formula	space group	system	method	remark	result	experimental value
Nb3VCN2	Immm	-	DFT-r2SCAN	-	density of states within about 0.2 eV of the Fermi level 0.516 states/eV per atom	-
LaSc2NO2	P-3m1	-	r2SCAN+SOC	-	density of states within about 0.2 eV of the Fermi level 0.184 states/eV per atom	-
Mn6Ga2SnSi3	Cmmm	-	DFT-PBEsol	-	formation energy -0.17 eV per atom	-
Cu2Te2S	C2/m	-	N12	-	density of states within about 0.2 eV of the Fermi level 0.438 states/eV per atom	-
ZnGa2SnN4	I-4	-	DFT-r2SCAN	-	calculated band gap 1.12 eV	-
cubic BAs	-	+3% strain along [001], no Poisson relaxation	DFT (LDA)	without LO-TO splitting	highest zone-center phonon 683 cm⁻¹	unstrained BAs (zinc blende, F-43m): highest zone-centre phonon = 698 cm⁻¹ (single crystal, 294 K, Raman spectroscopy)
Ta6WPt	I4/mmm	-	DFT-PBEsol	-	volume 17.0 Å³ per atom	-
Zn5Se2Te3	R3m	-	Stillinger-Weber (force field)	-	volume 26.1 Å³ per atom	-
ordered Mg0.5Zn0.5O	R3m	-1% isotropic strain within the (0001) plane	DFT-r2SCAN	-	calculated band gap 2.00 eV	Mg0.5Zn0.5O (alloy): band gap = 4.5 eV (film, metastable solid solution)
LiSb3O4I2	Amm2	-	r2SCAN+D4	-	electron effective mass 0.41 electron masses	-
AlGaSe5	I-4	at 2 GPa	DFT-r2SCAN	-	change in volume -6.769 %	-
Ca2LaSc	P4mm	on the lattice of Ca2LaY	DFT-PBEsol	doubtful	phonon-limited resistivity at 300 K 110.8 μΩ cm	-
ScNbCr4	F-43m	-	MS-B86bl	-	formation energy 0.15 eV per atom	-
hexagonal Ga2S3	P61	under biaxial strain of +2% in the (0001) plane, other dimensions fixed	DD-r2SCANH	-	calculated smallest direct gap 3.478 eV	unstrained Ga2S3 (Cc): band gap = 3.2 eV
WC-type MoN	-	[1-100]–[11-20] shear strain: +1.5%	DFT-HSE06	-	density of states within about 0.2 eV of the Fermi level 0.440 states/eV per atom; mean Fermi velocity 7.759 10⁵ m/s; energy relative to the unstrained cell 1.690 meV/atom; shear stress 3.681 GPa	-
ordered In0.5Al0.5As0.5Sb0.5	Pmm2	-3.6% isotropic strain within the (100) plane	DFT-PBEsol	-	volume 27.1 Å³ per atom	-
Ge2SiC	Pmm2	-	DFT-HSE06	-	calculated band gap 0.00 eV	-
alpha-cristobalite AlPO4	-	-	DFT-r2SCAN	-	energy relative to the Cmcm structure -51.65 meV/atom	-
ZnSnN2	R3m	-	DFT-PBEsol	without LO-TO splitting	highest zone-center phonon 624 cm⁻¹	-
Sb2Te5	Fdd2	-	TM	-	calculated smallest direct gap 0.928 eV	-
ordered ZnGe0.5Si0.5N2	I-4	-	DFT-PBEsol	without LO-TO splitting	highest zone-center phonon 818 cm⁻¹	-
BaCF	C2/m	-	PET-MAD-S 1.6 (machine-learned potential)	-	lowest optical phonon at the zone centre (negative if imaginary) 61.01 cm⁻¹	-
beta1-Cu3Al	Fm-3m	-	PET-OMat-S (machine-learned potential)	-	lowest optical phonon at the zone centre (negative if imaginary) 154.9 cm⁻¹	-
wurtzite BeTe	P63mc	-	PET-OMAD-S (machine-learned potential)	-	elastic constant C44 34.02 GPa; highest zone-centre vibration of the computed cell 511.8 cm⁻¹; Poisson's ratio (Hill average) 0.222; longitudinal speed of sound in a polycrystal 4.695 km/s; transverse speed of sound in a polycrystal 2.808 km/s; elastic Debye temperature 329.5 K	-
In6PAs3Sb2	P-4m2	-	PET-OMat-S (machine-learned potential)	-	bulk modulus 44 GPa	-
LiBaSb	P63/mmc	-	DFT-PBEsol	-	formation energy -0.97 eV per atom	-
AgCaAsO4	I-4	-	MACE-MPA-0 (machine-learned potential)	-	bulk modulus 40 GPa	-
ordered BeZn0.25Cd0.75Se2	P1	-	OFR2	-	electron effective mass 0.18 electron masses	-
orthorhombic OsB2	Pmmn	at 3 GPa	DFT (LDA)	-	density of states within about 0.2 eV of the Fermi level 0.206 states/eV per atom	-
Li7P	Fm-3m	-	MS2	-	density of states within about 0.2 eV of the Fermi level 0.376 states/eV per atom	-
4H-Ge	P63/mmc	uniaxial strain ∥ [11-20]: -2.4%	DFT-r2SCAN	-	energy relative to the unstrained cell 6.085 meV/atom; uniaxial stress, positive in tension -3.626 GPa	-
CsMg2GaSe4	I-42m	-	DFT-HSE06	-	volume 28.9 Å³ per atom	-